formula, space group, case, experiment, functional, remark, highest zone-center phonon frequency [cm-1]
tetragonal potassium azide, -, -, highest zone-centre phonon = 2002 cm⁻¹ (infrared), DFT (PBEsol), without LO-TO splitting, 2099
Sn7C, Pm, +3.6% shear strain between [001] and [010], -, SevenNet-l3i5 (machine-learned potential), without LO-TO splitting, 388
Pt6AuMn, "Fm-3m, no. 225", -, -, r2SCAN meta-GGA, not the ground state; without LO-TO splitting, 193
LaPdSi, "I4_1md, no. 109", +0.75% uniaxial deformation along [110], -, r2SCAN meta-GGA, without LO-TO splitting, 305